DFT results

[DFT-r2SCAN] HfCoAs (space group Pnma): bulk modulus = 194 GPa
[DFT-r2SCAN] TaBeB (space group Pnma): bulk modulus = 240 GPa
[DFT-r2SCAN] GdHTe (space group P63/mmc): bulk modulus = 70 GPa
[DFT-PBE] hexagonal RuBe₂ (space group P6̄2m): bulk modulus = 199 GPa
[DFT-r2SCAN] orthorhombic TaBeP (space group Pnma): bulk modulus = 192 GPa
[r²SCAN+rVV10] rhombohedral NaAl(CO₃)₂ (space group R3̄): bulk modulus = 87 GPa
[DFT-r2SCAN] orthorhombic Re₂FeCoB₂ (space group Pmc2₁): bulk modulus = 301 GPa
[r²SCAN+rVV10] orthorhombic RbCuSb₂Te₄ (space group Cmcm): bulk modulus = 34 GPa
[DFT-PBE] tetragonal PdGa₅ (space group I4/mcm): bulk modulus = 71 GPa
[DFT-PBE] orthorhombic BeZrO₂S (space group C222₁): bulk modulus = 175 GPa
[DFT-r2SCAN] tetragonal CeThN₂ (space group P4/nmm): bulk modulus = 152 GPa
[DFT-r2SCAN] orthorhombic CeReFeB₆ (space group Imm2): bulk modulus = 262 GPa
[DFT-PBE] cubic TiV₂Mo (space group Fm3̄m): bulk modulus = 178 GPa
[r²SCAN+rVV10] orthorhombic Cs₃Al₄Rh₂F₂₁ (space group C222₁): bulk modulus = 50 GPa
[DFT-PBE] GaN: bulk modulus = 173 GPa; vs measured: bulk modulus 203 GPa (wurtzite)
[DFT-r2SCAN] SrCaZn2Pb2 (space group P3m1): bulk modulus = 40 GPa
[r²SCAN+rVV10] N4Te3 (space group Fm-3m): bulk modulus = 9 GPa
[r²SCAN+rVV10] α-B₂O₃ (space group P3₁21): bulk modulus = 60 GPa; vs measured: B2O3 (amorphous): bulk modulus 13 GPa (adiabatic)
[DFT-r2SCAN] orthorhombic Lu₇Pd₂Te₂ (space group Imm2): bulk modulus = 70 GPa
[DFT-r2SCAN] PtCu2Zn5 (space group I4/mmm): bulk modulus = 142 GPa
[DFT-PBE] rocksalt CeN: bulk modulus = 142 GPa; vs measured: bulk modulus 156 GPa (with its pressure derivative fixed at 4, at room temperature, by x-ray diffraction under pressure, on a powder)
[DFT-r2SCAN] orthorhombic MoIrSi (space group Pnma): bulk modulus = 275 GPa
[DFT-r2SCAN] rhombohedral NaSbN₂ (space group R3̄m): bulk modulus = 115 GPa
[DFT-r2SCAN] tetragonal WBO₄ (space group I4₁/a): bulk modulus = 359 GPa
[DFT-r2SCAN] monoclinic Tl₂La₂Ti₃O₁₀ (space group C2/m): bulk modulus = 72 GPa
[DFT-r2SCAN] rhombohedral Ti₂Nb₂Sn (space group R3̄m): bulk modulus = 136 GPa
[r²SCAN+rVV10] orthorhombic BaGdTh₂As₄ (space group Imma): bulk modulus = 77 GPa
[r²SCAN+rVV10] RhPdAg2Cd4 (space group P4mm): bulk modulus = 113 GPa
[DFT-r2SCAN] tetragonal TaWOs (space group I4mm): bulk modulus = 306 GPa
[DFT-r2SCAN] orthorhombic YGe₂ (space group Cmcm): bulk modulus = 79 GPa
[r²SCAN+rVV10] monoclinic Rb₆AlSb₃ (space group P2₁/m): bulk modulus = 16 GPa
[DFT-r2SCAN] tetragonal IrTlGe₄ (space group I4/mcm): bulk modulus = 46 GPa